Computed values

indium(III) antimonide(110) surface, t_film = 9.2 Å | r2SCAN+rVV10 | ionization potential 4.77 eV [measured: ionisation energy = 4.77 eV (single crystal, (110) face, photoelectric threshold)]
BiAsN2F2 (C2/c), ultrathin sheet, 1L | PBE+D3(BJ) | ionization potential 6.05 eV
tolbachite (cupric chloride), ultrathin sheet, 1L | PBE+D4 | ionization potential 7.00 eV
InSb2Se4Br, ultrathin sheet | r2SCAN | ionization potential 5.80 eV
TiGeO4 (I41/a), (001) surface, 5.1 Å film | HSE06 | ionization potential 8.61 eV
sodium thioantimonate(001) surface (I-43m), t_film = 7.1 Å | r2SCAN | ionization potential 6.70 eV
BiSbSe3 (R3m), ultrathin sheet, 1L | r2SCAN+D4 (remark: doubtful) | ionization potential 5.82 eV
gallium antimonide, (110)-oriented film, ~9 Å thick, outermost Sb replaced by P | LDA | ionization potential 5.03 eV
greenockite (cadmium sulphide), (10-10)-oriented surface, t_film = 10.7 Å | PBE0@PBE | ionization potential 6.95 eV [measured: CdS (P63mc): ionisation energy = 7.26 eV (photoemission)]
tantalum(V) nitride(001) surface (Cmcm), t_film = 15.4 Å | PBEsol | ionization potential 4.77 eV [measured: Ta3N5 (orthorhombic, Cmcm): ionisation energy = 6.2 eV (nanostructure, UPS)]
Ge7C(11-20) surface (P3m1), t_film = 7.6 Å | PBEsol | ionization potential 4.56 eV
1T-SnSSe, ultrathin sheet, 1L | PBE+D3(BJ) (remark: doubtful) | ionization potential 6.28 eV
BN, Ge substituting for B in a sheet, 1 in 16 | PBE (remark: doubtful) | ionization potential 5.09 eV
Ge4NF4Cl (Cm), ultrathin sheet, 1L | LDA (remark: doubtful) | ionization potential 5.27 eV
α-NaFeO2-type potassium bismuth sulfide(11-20) surface, t_film = 6.1 Å | RPBE | ionization potential 4.03 eV
chromium silicon telluride, ultrathin sheet | rSCAN | ionization potential 5.26 eV